Simulation summary

TaRu3Al2 (P4/mmm) by HSE (remark: without LO-TO splitting) => highest zone-center phonon 386 cm-1
wurtzite InSb by r²SCAN (remark: without LO-TO splitting) => highest zone-center phonon 175 cm-1 [observed: InSb (zinc blende, F-43m): highest zone-centre phonon 180 cm⁻¹ (Raman spectroscopy)]
ZrRhNiGa (F-43m) by HSE (remark: without LO-TO splitting) => highest zone-center phonon 212 cm-1
AlB₂N₂P (I-4m2) by PET-OMAD-S (machine-learned potential) (remark: without LO-TO splitting) => highest zone-center phonon 898 cm-1
K₂CoF₂Br₂ (C2/m), +2% biaxial strain parallel to (001) by CHGNet 0.3.0 (machine-learned potential) (remark: without LO-TO splitting) => highest zone-center phonon 363 cm-1
In₃GaAsPSb₂ (Cm), -1% biaxial strain parallel to (001) by PET-OMAD-S (machine-learned potential) (remark: without LO-TO splitting) => highest zone-center phonon 332 cm-1
α-ThSi2-type LaGe₂ (I4₁/amd) by r²SCAN (remark: without LO-TO splitting) => highest zone-center phonon 201 cm-1
ordered Mg₀.₂₅Hg₀.₇₅S (P3m1) by GGA-PBEsol (remark: without LO-TO splitting) => highest zone-center phonon 339 cm-1
AgScS₂ (P-4m2) by MACE-MPA-0+D3(BJ) (machine-learned potential) (remark: without LO-TO splitting) => highest zone-center phonon 328 cm-1
hexagonal BN by LDA (remark: doubtful: the differences between the cells may be largely numerical noise or rounding; without LO-TO splitting) => highest zone-center phonon 1388 cm-1 [observed: highest zone-centre phonon 1366 cm⁻¹ (hexagonal, AA' stacking, Raman spectroscopy)]
NaScCdF₆ (P3) by r²SCAN (remark: without LO-TO splitting) => highest zone-center phonon 475 cm-1
BaPt₃Ga₂ (P6/mmm) by PET-OMat-S (machine-learned potential) (remark: without LO-TO splitting) => highest zone-center phonon 209 cm-1